Calculated properties

Q: What does HSE give for ScInGa2O6 in R3 (+2.4% biaxial strain in the (0001) plane, other dimensions held)?
A: The calculated smallest direct gap is 3.819 eV.

Task: estimate the GW (G0W0@LDA) result for wurtzite lithium chloride (+0.8% axial strain in the [0001] direction).
Answer: calculated band gap 8.8 eV
In the lab, unstrained LiCl (NaCl structure, Fm-3m) shows a band gap of 9.4 eV.

Q: What does MACE-MPA-0+D3(BJ) (machine-learned potential) give for Cu2InAlO4 in P-3m1 (+3.6% uniaxial strain along [1-100], other dimensions held)?
A: The energy relative to the unstrained cell is 8.187 meV/atom and the uniaxial stress, positive in tension is 5.975 GPa.

Task: estimate the PW91 result for a sheet of InGaNb2S4Se4 (on the lattice of ScInNb2S4Se4).
Answer: ionization energy 5.5 eV

Q: What does PET-OMat-S+D3(BJ) (machine-learned potential) give for Cs5SrCaP3 in I-4m2, #119?
A: The lowest optical phonon at the zone centre (negative if imaginary) is 35.13 cm⁻¹.

Q: What does PBE0@PBE give for alpha-dilithium oxide ((001) in-plane biaxial strain of +1.2%)?
A: The calculated smallest direct gap is 7.390 eV.

Task: estimate the GGA-PBEsol result for ZnSnO3 in R32 (+1% biaxial strain in the (0001) plane).
Answer: volume 12 Å³/atom

Q: What does BLYP give for YGa2 in P6/mmm, #191?
A: The energy of formation is -0.6 eV/atom.
In the lab, it shows a formation enthalpy of -204 kJ/mol (give or take 0.024, by direct synthesis calorimetry).

Q: What does LDA give for L10 PdNi?
A: The density of states within about 0.2 eV of the Fermi level is 1.684 states/eV per atom, the mean Fermi velocity is 2.837 10⁵ m/s, the spin polarisation near the Fermi level is -72.43 % and the largest spin moment on one atom is 0.765 μB.

Q: What does PET-OMAD-S+D3(BJ) (machine-learned potential) give for HfZrO4 in Pc (-1.5% biaxial strain in the (001) plane, other dimensions held)?
A: The energy relative to the unstrained cell is 8.819 meV/atom and the mean in-plane stress, positive in tension is -9.001 GPa.

Task: estimate the GGA-PBEsol result for rutile HfO2 in P42/mnm (+3.6% uniaxial strain along [100], other dimensions held).
Answer: lowest optical phonon at the zone centre (negative if imaginary) 94.96 cm⁻¹ and mean electronic relative permittivity 4.713
In the lab, unstrained HfO2 (phase not stated) shows an electronic permittivity of 4 (from refractive index squared).

Q: What does r²SCAN give for an atomically thin sheet of gallium monotelluride (both in-plane lattice constants changed by +1.5%)?
A: The energy relative to the unstrained cell is 3.541 meV/atom and the mean in-plane stress, positive in tension is 1.155 N/m.

Q: What does r²SCAN give for LaGa2 in P6/mmm, #191 (fixed SrGa2 cell)?
A: The mean distance to the nearest neighbour is 2.811 Å and the mean distance from the La site to its 12 nearest neighbours is 3.449 Å.

Task: estimate the LDA result for tungstia in P4/nmm, #129 ((001) in-plane biaxial strain of -0.8%).
Answer: lowest optical phonon at the zone centre (negative if imaginary) -116.3 cm⁻¹

Q: What does MACE-MPA-0 (machine-learned potential) give for ZrWN2 in P-6m2, #187?
A: The energy of formation is -0.8 eV/atom.

Q: What does optB88-vdW give for L12 WCo3?
A: The elastic Debye temperature is 499.7 K.